Relaxed structures from a DFT study of interstitial Zn in GeSe (Pnma)

They can include metastable forms and reference structures, such as a clean host or a free molecule. Learned potentials proposed many of the starting structures, and made any amorphous part.

A periodic cell (Ge24Se24Zn, charge +2), relaxed in r2SCAN+rVV10 with forces of up to 0.16 eV/Å left:
49
Lattice="0 -3.7969 -9.0978 0 -11.3908 0 -10.9665 0 -4.5489" pbc="T T T"
Ge -9.967 -14.179 -12.942
Se -9.26 -8.502 -11.476
Se -9.366 -12.232 -11.388
Se -9.337 -4.723 -11.423
Ge -6.736 -8.459 -10.968
Ge -6.858 -4.664 -10.874
Ge -7.02 -12.333 -10.697
Se -7.048 -10.389 -9.229
Se -7.058 -6.581 -9.245
Se -3.407 -4.739 -9.242
Se -3.722 -12.344 -9.101
Se -3.733 -8.625 -9.054
Se -7.182 -2.809 -9.11
Ge -9.556 -10.379 -8.719
Ge -9.559 -6.579 -8.698
Ge -9.692 -2.861 -8.551
Ge -4.149 -6.717 -7.483
Ge -3.968 -2.911 -7.521
Ge -4.117 -10.504 -7.363
Se -9.28 -12.266 -6.971
Se -9.265 -8.486 -7.036
Se -9.241 -4.753 -6.929
Se -1.685 -6.636 -6.832
Se -1.675 -10.488 -6.679
Se -1.542 -2.83 -6.734
Ge -6.839 -8.426 -6.379
Ge -6.802 -12.292 -6.273
Ge -6.771 -4.66 -6.292
Ge -1.405 -8.545 -5.065
Ge -1.275 -4.8 -5.104
Ge -1.284 -12.346 -4.99
Se -7.356 -10.341 -4.734
Se -3.912 -8.367 -4.663
Se -7.148 -6.59 -4.638
Se -7.178 -2.767 -4.599
Se -3.749 -4.739 -4.549
Se -3.746 -12.46 -4.313
Ge -9.615 -6.571 -4.081
Ge -9.647 -2.815 -4.031
Zn -5.555 -9.511 -3.294
Ge -4.097 -6.593 -2.877
Ge -3.981 -3.037 -2.738
Ge -3.868 -11 -2.301
Se -1.509 -10.359 -2.338
Se -1.605 -6.639 -2.254
Se -1.447 -2.96 -2.267
Ge -0.773 -0.977 -0.793
Ge -1.259 -8.479 -0.569
Ge -1.216 -4.796 -0.52

A periodic cell (Ge48Se48Zn, charge +2), relaxed in r2SCAN+rVV10:
97
Lattice="-10.9665 0 9.0978 10.9665 0 9.0978 0 11.3908 9.0978" pbc="T T T"
Se -1.646 0.911 2.402
Ge -1.36 2.839 4.05
Se 3.881 0.94 4.54
Ge 1.391 0.951 5.079
Ge 1.346 4.747 5.11
Ge -3.887 0.437 6.698
Se -1.52 0.992 6.804
Se 1.629 2.841 6.798
Se -1.616 4.83 6.802
Se 1.617 6.659 6.798
Ge 4.138 2.85 7.373
Ge -1.355 2.949 8.525
Ge -1.352 6.697 8.536
Se -7.188 0.931 9.143
Se 3.862 0.941 9.077
Se -3.858 2.906 9.06
Se 3.844 4.757 9.059
Se -3.857 6.673 9.13
Se 7.074 2.805 9.199
Ge 1.369 0.919 9.604
Ge 1.333 4.774 9.583
Ge -9.723 0.941 9.75
Ge 1.325 8.558 9.654
Ge -4.125 0.992 10.71
Ge -4.124 4.768 10.814
Ge -4.132 8.54 10.835
Ge 6.826 0.919 10.894
Ge 6.827 4.717 10.882
Se -1.634 0.962 11.309
Se 1.555 2.856 11.274
Se 1.616 6.65 11.32
Se -9.373 2.858 11.409
Se -1.622 4.743 11.361
Se -1.636 8.536 11.445
Se 1.593 10.424 11.398
Ge 4.03 2.911 11.765
Ge -6.851 2.845 11.946
Ge 4.111 6.661 11.899
Ge 4.109 10.437 11.928
Ge -6.811 6.627 11.966
Ge -1.364 2.833 13.04
Ge -1.336 6.605 13.097
Ge -1.318 10.384 13.173
Se 3.73 0.973 13.471
Se 7.044 3.086 13.547
Se -3.86 2.812 13.632
Se 3.81 4.739 13.562
Se 7.136 6.79 13.585
Se -7.097 8.54 13.64
Se 3.843 8.537 13.622
Se -7.112 4.736 13.652
Se -3.839 6.557 13.682
Se -3.831 10.314 13.864
Ge 1.207 0.937 14.247
Ge 1.32 4.774 14.174
Ge 1.337 8.53 14.188
Zn 5.399 2.009 14.963
Ge -4.126 0.946 15.349
Ge 6.863 4.924 15.29
Ge 6.852 8.617 15.34
Ge -4.136 4.662 15.363
Ge -4.072 8.331 15.47
Se 1.537 2.855 15.923
Se 1.63 6.631 15.887
Se -1.546 8.44 15.943
Se 9.343 8.585 15.941
Se 1.619 10.434 15.882
Se -1.63 0.945 15.972
Se -1.638 4.677 15.984
Ge -6.851 6.648 16.449
Ge 4.139 6.646 16.404
Ge -6.91 10.438 16.48
Ge 4.135 10.433 16.475
Ge 3.875 2.815 16.664
Ge -1.126 10.382 17.557
Ge -1.401 2.811 17.709
Ge -1.324 6.564 17.68
Ge 9.595 10.444 17.672
Se -3.764 10.501 18.028
Se 3.853 4.736 18.155
Se -3.846 6.601 18.204
Se 3.877 8.51 18.154
Se -7.12 8.56 18.157
Se 7.101 10.447 18.258
Ge 1.385 8.522 18.735
Ge 1.298 4.74 18.794
Ge -4.132 8.488 19.82
Se 1.646 6.64 20.45
Se -1.632 8.594 20.372
Se 1.669 10.424 20.425
Se -1.613 4.743 20.497
Ge 4.175 10.36 20.976
Ge -1.319 6.702 22.107
Ge -1.371 10.464 22.107
Se -3.853 10.479 22.729
Ge 1.347 8.535 23.274
Se 1.588 10.439 25

A periodic cell (Ge24Se24Zn, charge +1, atomic moments summing to 0.6 μB), relaxed in r2SCAN+rVV10 with forces of up to 0.14 eV/Å left:
49
Lattice="0 -3.7969 -9.0978 0 -11.3908 0 -10.9665 0 -4.5489" pbc="T T T"
Ge -9.311 -14.205 -12.859
Se -9.309 -8.508 -11.537
Se -9.191 -12.247 -11.391
Se -9.298 -4.761 -11.396
Ge -6.807 -8.402 -10.918
Ge -6.655 -12.316 -10.826
Ge -6.775 -4.711 -10.771
Ge -1.328 -8.537 -9.621
Ge -1.487 -12.298 -9.489
Ge -1.485 -4.812 -9.525
Se -6.981 -10.353 -9.239
Se -7.25 -6.608 -9.148
Se -7.19 -2.803 -9.145
Se -3.923 -12.382 -8.98
Se -3.8 -8.57 -9.045
Se -3.936 -4.797 -8.985
Ge -9.425 -10.398 -8.813
Ge -9.72 -2.86 -8.66
Ge -9.754 -6.601 -8.576
Ge -4.153 -10.441 -7.34
Ge -4.142 -6.731 -7.327
Ge -4.17 -2.904 -7.262
Se -9.173 -12.263 -7.049
Se -9.14 -8.546 -6.967
Se -9.366 -4.703 -6.916
Se -1.652 -10.469 -6.778
Se -1.636 -2.863 -6.766
Se -1.64 -6.674 -6.739
Ge -6.854 -4.658 -6.35
Ge -6.66 -12.3 -6.3
Ge -6.585 -8.455 -6.243
Zn -10.438 -10.423 -5.895
Ge -1.353 -12.336 -5.071
Ge -1.317 -8.583 -5.084
Ge -1.29 -4.745 -5.088
Se -7.197 -2.775 -4.662
Se -6.943 -10.414 -4.56
Se -7.095 -6.559 -4.612
Se -3.836 -12.399 -4.547
Se -3.818 -8.575 -4.527
Se -3.764 -4.8 -4.512
Ge -9.563 -6.639 -4.11
Ge -9.687 -2.817 -4.102
Ge -4.423 -10.493 -2.948
Ge -4.138 -6.692 -2.838
Ge -4.152 -2.91 -2.84
Se -1.68 -6.681 -2.165
Se -1.683 -2.847 -2.198
Se -1.811 -10.468 -2.077

A periodic cell (Ge48Se48Zn, charge +1, atomic moments summing to 0.5 μB), relaxed in r2SCAN+rVV10:
97
Lattice="-10.9665 0 9.0978 10.9665 0 9.0978 0 11.3908 9.0978" pbc="T T T"
Se -1.548 0.941 2.335
Ge -1.285 2.842 4.035
Se 3.881 0.962 4.532
Ge 1.379 0.959 5.086
Ge 1.394 4.772 5.06
Ge -4.045 0.939 6.317
Se 1.673 2.873 6.777
Se 1.666 6.674 6.768
Se -1.553 0.94 6.891
Se -1.564 4.729 6.909
Ge 4.19 2.923 7.286
Ge -1.333 2.817 8.613
Ge -1.314 6.637 8.594
Se 4.035 0.967 8.946
Se 3.881 4.785 9.035
Se -7.035 0.956 9.08
Se -3.86 2.855 9.116
Se 7.169 2.841 9.152
Se -3.82 6.629 9.162
Ge 1.575 0.971 9.37
Ge 1.369 4.844 9.552
Ge -9.58 0.955 9.67
Ge 1.394 8.551 9.656
Ge -4.441 0.94 10.695
Ge 6.925 0.937 10.852
Ge -4.101 4.733 10.862
Ge 6.911 4.733 10.862
Ge -4.065 8.524 10.861
Se 1.808 2.837 11.187
Se -9.304 2.849 11.354
Se -1.599 4.721 11.446
Se 1.659 6.638 11.35
Se -1.568 8.534 11.429
Se 1.673 10.449 11.355
Se -1.765 0.938 11.524
Ge -6.802 2.863 11.925
Ge 4.327 2.866 11.948
Ge -6.79 6.674 11.879
Ge 4.179 6.662 11.896
Ge 4.172 10.46 11.926
Zn 0.538 0.994 12.339
Ge -1.319 6.638 13.135
Ge -1.29 10.429 13.137
Ge -1.481 2.892 13.227
Se -7.071 4.787 13.599
Se 3.924 4.753 13.611
Se 3.895 8.538 13.613
Se -7.061 8.569 13.589
Se 4.071 0.962 13.672
Se 7.181 2.839 13.714
Se -3.822 6.637 13.693
Se 7.149 6.621 13.701
Se -3.793 10.433 13.705
Se -3.94 2.849 13.751
Ge 1.419 4.742 14.138
Ge 1.39 8.528 14.177
Ge 1.704 0.947 14.444
Ge 6.904 4.733 15.422
Ge -4.113 4.77 15.439
Ge -4.077 8.529 15.401
Ge 6.866 8.482 15.439
Ge -4.091 0.93 15.461
Se 1.706 2.88 15.942
Se 1.671 6.615 15.873
Se 1.677 10.438 15.882
Se -1.564 0.942 15.957
Se -1.592 4.743 15.965
Se 9.386 8.529 15.973
Se -1.575 8.55 15.996
Ge -6.783 6.689 16.449
Ge 4.196 10.413 16.38
Ge 4.255 2.884 16.499
Ge 4.189 6.651 16.459
Ge -6.718 10.419 16.506
Ge -1.306 2.841 17.67
Ge -1.319 6.642 17.677
Ge 9.661 10.433 17.675
Ge -1.35 10.452 17.713
Se 3.878 8.55 18.142
Se 3.91 4.765 18.192
Se -7.06 8.544 18.202
Se -3.873 10.409 18.209
Se 7.169 10.425 18.249
Se -3.818 6.631 18.253
Ge 1.398 4.739 18.741
Ge 1.365 8.484 18.657
Ge -4.105 8.522 19.95
Se 1.781 10.491 20.293
Se 1.657 6.664 20.419
Se -1.564 4.743 20.527
Se -1.604 8.555 20.543
Ge 4.295 10.465 21.024
Ge -1.319 6.642 22.232
Ge -1.461 10.383 22.32
Se -3.915 10.411 22.85
Ge 1.4 8.551 23.249
Se 1.7 10.409 25.056
